Calculated properties

magnesium dititanate (C2/c, monoclinic); r2SCAN+U; average volume per atom 10.6 Å^3/atom; vs measured: MgTi2O5 (Cmcm): volume = 11.37 Å³/atom (diffraction)
ordered InSb0.125As0.875 (F-43m, cubic); r²SCAN; theoretical density 5.54 g/cm³; energy relative to competing phases 13 meV atom⁻¹; cohesive energy (E_coh) 2.97 eV/atom
Ta2NbAu2 (I4/mmm, tetragonal); r²SCAN; compression modulus 203 GPa
NaAgV2O4F4 (P2/c, monoclinic); r²SCAN; magnetization M 0.00 μ_B/atom
Cd2GeO4 (Imma), temperature: 300, grain: 20, mass of: Ge, mass: 118.7; Boltzmann equation in the hybrid HSE06, with Ge's mass set to 118.7; coherence fraction κC/κL at 300 K (HSE06 phonon BTE, one element's mass changed) 7.00 %; 4ph share of the total scattering rate of heat-carrying phonons at 300 K (HSE06 phonon BTE, mass substitution on one element) 7.0 %; MFP above which phonons carry half of the heat at 300 K (HSE06 Boltzmann transport, mass of one element altered) 51.7 nm; a-axis lattice thermal conductivity at 300 K (BTE, HSE06, atomic mass of one element modified) 5.33 W m⁻¹ K⁻¹; κL along b at 300 K (BTE, HSE06, one element's mass modified) 5.34 W m⁻¹ K⁻¹; κph parallel to c at 300 K from the Peierls–Boltzmann equation at the HSE06 level, with one element assigned a different mass 6.36 W m⁻¹ K⁻¹
YZr2N3 (I4/mmm, tetragonal); linear response in r2SCAN; dimensionless e-ph coupling constant 0.70
CsCu5S3 (Pmma, orthorhombic); HSE; calculated bandgap 1.24 eV; vs measured: band gap = 1.41 eV (UV-vis diffuse reflectance)
BiSbSeBr (R-3m), temperature: 300; Boltzmann equation in the hybrid HSE06+D3 (remark: relaxed again to a c axis 11% shorter than its try's); mean frequency-normalised phonon linewidth at 300 K from HSE06 Boltzmann transport 1.85 %; wave-like tunneling fraction of κL at 300 K from the Boltzmann transport equation with HSE06 3.74 %
CdGa2SnAs4 (I-42m); HSE; calculated minimum direct energy gap 0.63 eV
Ti3GeO8 (Cmmm, orthorhombic); an optimally tuned hybrid (PBE-based); tuned short-range Hartree–Fock exchange fraction 20.2 %; spread of the Wannier function used for tuning 1.11 Å²
NaBa3Ti5Ta3O21 (Cmc2_1, orthorhombic); Boltzmann equation in r2SCAN; wave-like tunneling fraction of the lattice thermal conductivity at 300 K from the Boltzmann transport equation with r2SCAN 68.17 %; mean relative phonon linewidth at 300 K (BTE, r2SCAN) 6.76 %
rock-salt lanthanum antimonide; r2SCAN, intrinsic part, bands filled at 300 K; unconventional spin Hall conductivity (r²SCAN, spin polarisation along the spin flow) 0 ħ/e S/cm; spin-Hall conductivity (SHC) at the r²SCAN level -4 ħ/e S/cm
rock-salt calcium telluride (Fm-3m, cubic); HSE; calculated bandgap 2.33 eV; vs measured: optical gap = 4.1 eV
In2Se2S (I41md); r²SCAN; average volume per atom 34.0 Å^3/atom
Ca2HfO4 (Pbca, orthorhombic), (0 1 0) slab; r²SCAN; specific surface energy 1.20 J/m2
Ba5In4Te4S7 (Imm2, orthorhombic); a photodiode's simulation (drift-diffusion, with HSE06's gap and AMSET on r2SCAN's bands); bandwidth (BW) as a photodiode 3.04 GHz; η × f_3dB 3.04 GHz; saturation photocurrent density 160.2 A/cm²; QE at 355 nm 100 %
dysprosium monoselenide (Fm-3m, cubic), (1 0 0) slab; r²SCAN; specific surface energy 0.49 J/m2
Ba3MgTa2O9 (P63/mmc); HSE; calculated bandgap 5.18 eV
LiRhPb4 (I4/mcm); r2SCAN+rVV10; wavenumber of the lowest optical phonon at the Γ point 38 cm^-1; highest Γ-point phonon frequency without LO–TO splitting 258 cm^-1
Mg2Pt (I4/mcm, tetragonal); the Boltzmann equation for a metal (on r2SCAN's electron-phonon coupling, with PBEsol's spin-orbit correction); electron mean free path λ at 300 K (r2SCAN, with any SOC correction) 21.3 nm; resistivity due to phonon scattering at 300 K, calculated with the r2SCAN functional and any correction for spin-orbit interaction 12.15 μΩ cm; r2SCAN square-wire resistivity ρ (w = 8 nm, T = 300 K, any SOC correction included) 43.1 μΩ cm; Drude relaxation time at 300 K 23.4 fs; r2SCAN electrical resistivity anisotropy ratio (max/min, including any SOC correction) 1.54; ρph(300 K) along the best-conducting direction (r2SCAN, SOC-corrected where applicable) 10.74 μΩ cm
Zr2Fe3Ge (P6_3/mmc, hexagonal), (10-12) slab; r²SCAN; workfunction 3.41 eV
BaCd2O3 (Immm, orthorhombic); r²SCAN; theoretical density 7.08 g/cm³; energy relative to competing phases 20 meV atom⁻¹; cohesive energy (E_coh) 3.87 eV/atom
SrSn3Se4 (R-3m, rhombohedral); r2SCAN+rVV10; average volume per atom 28.0 Å^3/atom
CuAlSnS4 (Imma); r2SCAN+rVV10; E_f -0.80 eV/atom